Simulation summary

* orthorhombic Rb₂LiAs in Cmcm: r2SCAN+rVV10 formation energy from the elements -0.6 eV per atom
* hexagonal Ir₂HfSi in P6₃/mmc: r2SCAN formation energy from the elements -0.9 eV per atom
* rhombohedral GaAsO₃ in R3̄, start: r²SCAN: G0W0@r2SCAN lowest direct E_g^QP (G0W0 from r2SCAN) 6.15 eV, difference between the direct and fundamental band gaps (G0W0 from r2SCAN) 0.19 eV
* orthorhombic MnSiB in Cmcm: r2SCAN largest atomic magnetic moment 2.00 Bohr magnetons, μ_0M 0.00 T, magnitude of the spin polarization at the Fermi level 0.0 %, energy change from FM to the most stable non-FM ordering -20 meV per magnetic atom
* monoclinic Hg₂PBrCl in C2/m: HSE06 computed energy gap 2.1 eV
* orthorhombic Au₄I₃Cl in Imm2: rev-vdW-DF2 magnetization M 0.0 μ_B/atom
* Ca2MgSi2O7 in P-1: r2SCAN computed energy gap 5.7 eV; vs experiment: Ca2MgSi2O7 (P-421m): optical gap 7.0 eV (roughly, between 10 K and room temperature, from the excitation spectra of Eu²⁺)
* cubic MgNiAl₂ in Fm3̄m: PBE volume 15 Å³/atom
* monoclinic Cs₂ZnSiS₄ in C2: HSE06 magnetization M 0.0 μ_B/atom
* orthorhombic NaCaSbO₄ in Pmc2₁: r2SCAN magnetization M 0.0 μ_B/atom
* tetragonal NiCoSe₂ in P4̄m2: r2SCAN largest atomic magnetic moment 2.18 Bohr magnetons, μ_0M 0.15 T, magnitude of the spin polarization at the Fermi level 72 %
* cubic Cu₆TiWS₈ in F4̄3m: r2SCAN formation energy from the elements -0.7 eV per atom
* monoclinic Na₂ZnSn₂S₆ in C2: r2SCAN+rVV10 formation energy from the elements -0.7 eV per atom
* MnFeCoAs in F-43m: PBE magnetization M 1.2 μ_B/atom
* Na2FeF4 in Cmmm: r2SCAN+rVV10 volume 14 Å³/atom
* DyTaO4 in C2/c: HSE06 density 9.24 g/cm^3, E_compound − E_competing phases 6 meV per atom
* Mn3P2 in P42/nmc: r2SCAN formation energy from the elements -0.5 eV per atom
* CoNiAlSi in P21: PBE formation energy from the elements -0.6 eV per atom
* tetragonal Nd₂Ru₃Si₃ in P4/nmm, plane: (0 0 1), along: 1 0 0: r2SCAN theoretical shear strength of the (001) planes in the a direction 4.1 GPa, shear strain at peak stress 11 %
* Ti3Sb in I4/mcm: PBE incompressibility 109 GPa
* Ba2FeTiO6 in R-3m: r2SCAN+U magnetization M 0.0 μ_B/atom
* monoclinic CsSrVO₄ in P2₁/m: PBE magnetization M 0.0 μ_B/atom
* rhombohedral AcAlF₆ in R3̄m: DD-r2SCANH with spin-orbit coupling computed energy gap 13.2 eV
* orthorhombic Be₃SeBr₄ in I2₁2₁2₁: PBE magnetization M 0.0 μ_B/atom
* orthorhombic RbCuHfS₃ in Cmcm: r2SCAN+rVV10 reaction energy for loss of solid sulfur 1.82 eV per S atom, relative mass loss Δm/m_0 for the first S removal step 5.0 %
* Mo2N in I41/amd: r2SCAN incompressibility 320 GPa; vs experiment: Mo2N (phase not stated): bulk modulus 301 GPa
* CaMn2N2 in Immm: r2SCAN E_compound − E_competing phases -11 meV per atom
* hexagonal Cs₃AuPb₅ in P6₃/mmc: HSE06 computed E_g^dir 1.22 eV
* tetragonal Ca₂BiF₇ in I4/mmm: HSE06 formation energy from the elements -3.3 eV per atom
* triclinic MnCr₅O₁₆ in P1̄: r2SCAN+U largest atomic magnetic moment 2.55 Bohr magnetons, μ_0M 0.04 T, energy change from FM to the most stable non-FM ordering -10 meV per magnetic atom
* monoclinic Sr₅La₂Mn₂O₁₀ in Pm: r2SCAN+U magnetization M 0.0 μ_B/atom
* Ca2NiCoO6 in P21/c: r2SCAN (remark: the magnetic order is undecided) magnetization M 0.0 μ_B/atom